Formula	Symmetry	Case	Method	Remark	Volume [Å³ per atom]	expt.
F$_{6}$HgMo	R$\bar{3}$m	-	PBEsol	doubtful: two programs disagree under PBEsol	21.9	-
stannite-type CdCu$_{2}$Se$_{4}$Sn	-	-	CHGNet 0.3.0 (machine-learned potential)	-	25.4	volume = 24.26 Å³/atom (diffraction)
In3AlPSb3	P3m1	-	LDA	-	30.1	-
CoCuSn$_{8}$	C222	-	PBEsol	-	22.5	-
Pd$_{2}$Tl$_{3}$	P$\bar{3}$m1	-2.4% biaxial strain in the (10-10) plane	PET-OMat-S (machine-learned potential)	-	22.8	-
double perovskite La$_{2}$MgO$_{6}$Ti	-	-	r2SCAN	-	12.2	volume = 12.10 Å³/atom (diffraction)
AsGeRb	P3m1	-	r2SCAN+D3(BJ)	-	28.5	-
AlAuLiSc	F$\bar{4}$3m	-	LDA	-	15.7	-
ScV3N4	Cmmm	-	PBEsol	-	9.0	-
Si$_{2}$Zr	Cmcm	-3% uniaxial strain along [100]	HSE06	-	16.3	unstrained Si2Zr (Cmcm): volume = 16.71 Å³/atom (diffraction)
Pt6SiGe3	C2/m	-	PET-OMAD-S (machine-learned potential)	-	15.6	-
W2CrFe	Fm-3m	-	HSE06	-	13.9	-
ordered AlP$_{0.5}$As$_{0.25}$Sb$_{0.25}$	R3m	+1.5% biaxial strain in the (0001) plane	LDA	-	23.1	-
I$_{3}$K$_{2}$Na	Immm	-	PET-OMat-S (machine-learned potential)	-	42.5	-
Te	Pm$\bar{3}$m	-	PET-OMAD-S (machine-learned potential)	-	31.1	Te (P3121): volume = 34.00 Å³/atom (diffraction)
NiTe$_{5}$	P2/m	-	HISS	-	28.3	-
GaLiSi	P6$_{3}$/mmc	-	PET-MAD-S 1.6 (machine-learned potential)	-	18.9	GaLiSi (F-43m): volume = 18.83 Å³/atom (diffraction)
MoPd$_{5}$	P$\bar{6}$2m	-	PET-OMAD-S (machine-learned potential)	-	14.5	-
Al$_{3}$Ru$_{2}$Ti	P4/mmm	-	r2SCAN	-	14.3	-
KAuTe	F-43m	-	optB88-vdW	-	30.6	KAuTe (P63/mmc): volume = 30.36 Å³/atom (diffraction)
ordered Ga$_{0.75}$Al$_{0.25}$As	Amm2	-	PBEsol	-	22.7	-
Hf3Ta3Sn2	R32	-	PET-OMat-S (machine-learned potential)	-	20.3	-
Ca$_{2}$In$_{2}$S$_{5}$	P$\bar{3}$m1	-1.6% biaxial strain in the (0001) plane	r2SCAN+D3(BJ)-ATM	-	24.5	-
ordered Mg$_{0.25}$Hg$_{0.75}$Se$_{0.25}$Te$_{0.75}$	R3m	-	r2SCAN	-	33.6	-